Formula, lab value, Method, Hill-averaged shear modulus G_H [GPa], Young's modulus (Voigt–Reuss–Hill average) [GPa], Elastic stiffness coefficient c11 [GPa], Elastic stiffness coefficient c12 [GPa], Elastic stiffness coefficient c44 [GPa]
cubic potassium tantalate, "shear modulus = 124 GPa, Young's modulus = 316 GPa, C11 = 431 GPa (cubic, single crystal, 298 K), C12 = 102.7 GPa (cubic perovskite, single crystal, Brillouin scattering), C44 = 107.1 GPa", DFT (PBE), 123.1, 302.9, 416.9, 72.05, 98.03